DFT results

Calculations on monoclinic Ge4Sn4S2Te5Se (No. 10) with PET-OMat-S (machine-learned potential) yield an arithmetic mean of the Voigt and Reuss shear moduli of 23.76 GPa, a Hill-averaged Young's modulus of 60.88 GPa, a Poisson's ratio from the Hill-averaged bulk and shear moduli of 0.281, a longitudinal acoustic velocity (polycrystalline average) of 3.641 km/s, a transverse sound velocity v_t of the polycrystalline aggregate of 2.010 km/s and a Debye temperature (elastic) of 221.5 K.
Calculations on BaPbTi2O6 (Amm2) (at 10 GPa) with HSE06 yield a calculated lowest direct band-gap energy E_dir of 3.276 eV.
With r2SCAN, we obtain for orthorhombic PtCuAl (No. 74) (at 2.5 GPa) a distance from platinum to the furthest atom in its first coordination sphere of 3.047 Å and a ΔV/V_0 of -1.346 %.
Calculations on tetragonal TiAl8 (No. 139) with HSE06 (remark: without LO-TO splitting) yield a highest-frequency Γ mode without LO–TO splitting of 298 cm-1.
In experiments on Ba2CoWO6 (Fm-3m), the optical gap is 2.6 eV (single crystal, surface photovoltage at room temperature). With HSE06, we obtain for cubic Ba2CoWO6 (No. 225) a calculated energy band gap of 0.00 eV.
Calculations on Nb5Pt2 (I4/mmm) with MACE-MPA-0 (machine-learned potential) yield a K_0 of 193 GPa.
Calculations on monoclinic CrCo2Se4 (No. 12) with SevenNet-l3i5 (machine-learned potential) yield a softest optical mode frequency at q = 0 (negative if unstable) of 90.92 cm-1.
Calculations on cubic PtCuGaMg (No. 216) with MACE-MPA-0 (machine-learned potential) yield a softest optical mode frequency at q = 0 (negative if unstable) of 85.06 cm-1.
Calculations on V2C (I4/mcm) (on the lattice of V2B) with MS-PBEl yield an average DOS within approximately ±0.2 eV of the Fermi level of 0.510 states/eV per atom.
Calculations on NbW3Se7Te (P3m1) (+1.5% uniaxial strain along [1-100]) with r2SCAN+D3(BJ) yield a mean strain normal to the load axis of -0.353 %.
Experimentally, unstrained Ti6O (P-31m) has a volume of 15.43 Å³/atom (diffraction). Calculations on trigonal Ti6O (No. 162) (-1.2% biaxial strain in the (11-20) plane) with PBEsol yield a mean atomic volume of 14.6 Å³/atom.
Calculations on monoclinic Ir2NiCu2Al5 (No. 8) (+1.5% biaxial strain in the (010) plane) with r2SCAN yield an average DOS within approximately ±0.2 eV of the Fermi level of 0.365 states/eV per atom, an E_strain of 4.868 meV per atom and an avg. in-plane stress (+ = tension) of 3.550 GPa.